{"formula": "AgGaTe2 (silver gallium telluride)", "sg": "P-4m2, #115", "xc": "QSGW with the vertex", "vertex-corrected QSGW band gap [eV]": 0.81, "minimum direct band gap from QSGW with vertex corrections [eV]": 0.81, "expt.": "AgGaTe2 (chalcopyrite, I-42d): band gap = 1.32 eV (direct)"}
{"formula": "ordered Sr0.5Ca1.5Si", "sg": "I-42d, #122", "xc": "QSGW with the vertex", "vertex-corrected QSGW band gap [eV]": 1.27, "minimum direct band gap from QSGW with vertex corrections [eV]": 1.27}
{"formula": "Cs2(N3)Br", "sg": "I4/mmm", "xc": "QSGW with the vertex", "vertex-corrected QSGW band gap [eV]": 7.45, "minimum direct band gap from QSGW with vertex corrections [eV]": 7.45}
{"formula": "Na3TaS4 (sodium tetrathiotantalate)", "sg": "P-43m, #215", "xc": "QSGW with the vertex", "vertex-corrected QSGW band gap [eV]": 5.96, "minimum direct band gap from QSGW with vertex corrections [eV]": 6.07}
{"formula": "Ca(BH4)2", "sg": "C2", "xc": "QSGW with the vertex", "vertex-corrected QSGW band gap [eV]": 8.58, "minimum direct band gap from QSGW with vertex corrections [eV]": 9.15}
{"formula": "ordered Cs0.5Rb0.5Cl", "sg": "R-3m, #166", "xc": "QSGW with the vertex", "vertex-corrected QSGW band gap [eV]": 8.66, "minimum direct band gap from QSGW with vertex corrections [eV]": 8.66}
{"formula": "AlAuTi", "sg": "F-43m, #216", "xc": "QSGW with the vertex", "vertex-corrected QSGW band gap [eV]": 0.78, "minimum direct band gap from QSGW with vertex corrections [eV]": 0.85}
{"formula": "LiOsO4", "sg": "C2/m", "xc": "QSGW with the vertex", "vertex-corrected QSGW band gap [eV]": 2.38, "minimum direct band gap from QSGW with vertex corrections [eV]": 2.46}
{"formula": "Na2CsBP2", "sg": "I4/mmm, #139", "xc": "QSGW with the vertex", "vertex-corrected QSGW band gap [eV]": 3.63, "minimum direct band gap from QSGW with vertex corrections [eV]": 3.70}
{"formula": "wurtzite aluminum phosphide", "sg": "P63mc, #186", "xc": "QSGW with the vertex", "vertex-corrected QSGW band gap [eV]": 3.02, "minimum direct band gap from QSGW with vertex corrections [eV]": 3.55, "expt.": "AlP (F-43m): band gap = 2.45 eV (300 K, indirect), smallest direct gap = 3.62 eV (experimental value from Madelung's handbook)"}
{"formula": "zinc-blende cadmium telluride", "sg": "F-43m, #216", "xc": "QSGW with the vertex", "vertex-corrected QSGW band gap [eV]": 1.94, "minimum direct band gap from QSGW with vertex corrections [eV]": 1.94, "expt.": "band gap = 1.5 eV (zinc blende), band gap = 1.47 eV (300 K)"}
{"formula": "zincblende magnesium sulfide", "xc": "QSGW with the vertex", "vertex-corrected QSGW band gap [eV]": 5.50, "minimum direct band gap from QSGW with vertex corrections [eV]": 5.50}
{"formula": "alpha-GeTe", "sg": "R3m", "xc": "QSGW with the vertex", "vertex-corrected QSGW band gap [eV]": 0.76, "minimum direct band gap from QSGW with vertex corrections [eV]": 1.01, "expt.": "optical gap = 0.8 eV (crystalline, approximate absorption edge, probably Burstein-shifted above the true gap)"}
{"formula": "LiB", "sg": "Fd-3m", "xc": "QSGW with the vertex", "vertex-corrected QSGW band gap [eV]": 2.43, "minimum direct band gap from QSGW with vertex corrections [eV]": 2.43}